Computed values

At the GGA-PBE level, Si2Sn2Sr (P-3m1) shows a volume per atom of 27.3 Å^3/atom.
According to revPBE, L12 Pd3Sn (Pm-3m) has a volume per atom of 16.9 Å^3/atom. When it is measured, the volume is 15.71 Å³/atom (diffraction).
According to PET-OMat-S (machine-learned potential), ordered Zr0.5Ti0.5Si (Pmmm) (under 16 GPa pressure) has a volume per atom of 14.6 Å^3/atom.
At the rev-vdW-DF2 level, Al2B4N3P3 (P3m1) shows a volume per atom of 12.1 Å^3/atom.
According to PET-OMat-S (machine-learned potential), Sn3GeO8 (C2/m) (+1.5% biaxial strain in the (001) plane) has a volume per atom of 12.0 Å^3/atom.
According to rev-vdW-DF2, B3Ga2InP6 (P3m1) has a volume per atom of 16.7 Å^3/atom.
According to LAK, α-O8P2Sr3 (R-3m) has a volume per atom of 13.0 Å^3/atom. As measured, O8P2Sr3 (R-3m) has a volume of 12.76 Å³/atom (diffraction).
At the LDA level, PdC6 (P6/mmm) shows a volume per atom of 9.2 Å^3/atom.
At the PET-OMat-S (machine-learned potential) level, NbW (Pm-3m) shows a volume per atom of 17.1 Å^3/atom.
At the Stillinger-Weber (force field) level, CdZnSe2 (P-4m2) (+3% biaxial strain in the (001) plane) shows a volume per atom of 25.9 Å^3/atom.
According to PET-MAD-S 1.6 (machine-learned potential), AgLuO12Ta4 (P-1) has a volume per atom of 13.5 Å^3/atom.
According to MACE-MPA-0 (machine-learned potential), HfO8Sn3 (R-3) has a volume per atom of 11.5 Å^3/atom.